Ge2SiC in Cm / r2SCAN / E_form: 0.34 eV/atom
MnFe2CoNi8 in Pmm2, -0.8% biaxial strain in the (010) plane / PBE / DOS near EF (about ±0.4 eV): 0.839 states/eV per atom / spin polarization near EF: -36.29 % / highest spin magnetic moment among all atomic sites: 3.266 μB / energy relative to the unstrained structure: 1.210 meV atom⁻¹ / mean biaxial stress (tension positive): -2.250 GPa
LaGaSc2O6 in R3 / r²SCAN+rVV10 (remark: doubtful) / CBM effective mass: 3.11 m0
YPb3 in Pm-3m / PBE (remark: doubtful) / DOS near EF (about ±0.2 eV): 0.621 states/eV per atom / average electron speed at the Fermi level: 6.198 10⁵ m/s
ordered Hf0.5Ti0.5S2 in I-4m2 / PBE / mean atomic volume: 22.2 Å3/atom
HfWO5 in I4mm / PET-OMAD-S (machine-learned potential) (remark: without LO-TO splitting) / maximum zone-center phonon frequency (no LO-TO splitting): 1019 cm⁻¹
NaBaZrBiO6 in F-43m / PBE0@PBE / calculated direct band gap: 3.843 eV
zinc metasilicate (ZnSiO3) in Imm2, -2.4% biaxial strain in the (100) plane / MACE-MPA-0 (machine-learned potential) / energy relative to the unstrained structure: 14.52 meV atom⁻¹ / mean biaxial stress (tension positive): -11.10 GPa
CdGe2Cl6 in P-3m1 / HSE06@PBE / calculated direct band gap: 3.715 eV
Ni6BSi2 in P-62m / PBEsol / total density of states (TDOS) at EF: 0.453 states/eV per atom
RuCoNi2Si8 in Cmmm / LDA (VWN) / DOS near EF (about ±0.4 eV): 0.286 states/eV per atom
PbSrSn2O6 in Fm-3m / HSE06@PBE / calculated direct band gap: 3.172 eV
lithium cesium chromate (CsLiCrO4) in F-43m, -3% biaxial strain in the (111) plane / PET-MAD-S 1.6 (machine-learned potential) / mean atomic volume: 18.2 Å3/atom
FeN in Fm-3m / r2SCAN (remark: not the ground state; doubtful: it includes the strain energy of another functional's geometry) / E_form: 0.19 eV/atom
BaPbSr2Hf4O12 in I4/mmm, +1% biaxial strain in the (001) plane, other dimensions held / PET-OMat-S (machine-learned potential) / energy relative to the unstrained structure: 3.499 meV atom⁻¹ / mean biaxial stress (tension positive): 3.800 GPa
CoNi2Cu2 in R3m, +0.75% biaxial strain in the (0001) plane / r2SCAN / DOS near EF (about ±0.2 eV): 0.808 states/eV per atom / spin polarization near EF: -60.30 % / highest spin magnetic moment among all atomic sites: 1.998 μB / energy relative to the unstrained structure: 1.614 meV atom⁻¹ / mean biaxial stress (tension positive): 3.066 GPa
tellurium (Te) in C2/m / LDA (remark: doubtful: it relaxed to a cell whose proportions differ from the given one's by over 8%) / mean atomic volume: 31.4 Å3/atom; vs expt.: Te (P3121): volume 33.99 Å³/atom (diffraction)
CuInW2O8 in P2 / PBEsol / mean atomic volume: 11.5 Å3/atom; vs expt.: CuInW2O8 (C2/c): volume 11.68 Å³/atom (diffraction)
La2MnTi3O10 in I-4m2 / SevenNet-0 (machine-learned potential) (remark: without LO-TO splitting) / maximum zone-center phonon frequency (no LO-TO splitting): 758 cm⁻¹
RbOs2O6 in Fd-3m / PBEsol / mass density: 7.278 g/cm3 / mean nearest-neighbour distance: 2.035 Å / lattice parameter a: 10.09 Å / average distance from the Rb site to its 6 nearest neighbors: 3.130 Å; vs expt.: a = 10.12 Å (beta-pyrochlore)
WSSe, nanosheet / r2SCAN (remark: doubtful) / E_vac − E_CBM: 4.22 eV
ordered WS1.75Se0.25 in P3m1 / PBE+D3(BJ) / mean atomic volume: 17.7 Å3/atom
Pb3CdS4 in R-3m / PBEsol / mass density: 7.427 g/cm3 / mean nearest-neighbour distance: 2.864 Å / lattice parameter a: 4.088 Å / cell parameter along the c axis: 39.97 Å / average distance from the Cd site to its 6 nearest neighbors: 2.754 Å
Ag3LiS2 in Ibam, +1.5% uniaxial strain along [100] / PBEsol / lattice parameter a: 6.893 Å / unit-cell parameter b: 11.72 Å / cell parameter along the c axis: 6.177 Å / mass density: 5.255 g/cm3 / mean nearest-neighbour distance: 2.354 Å / minimum first-shell coordination distance d_min of Li: 2.420 Å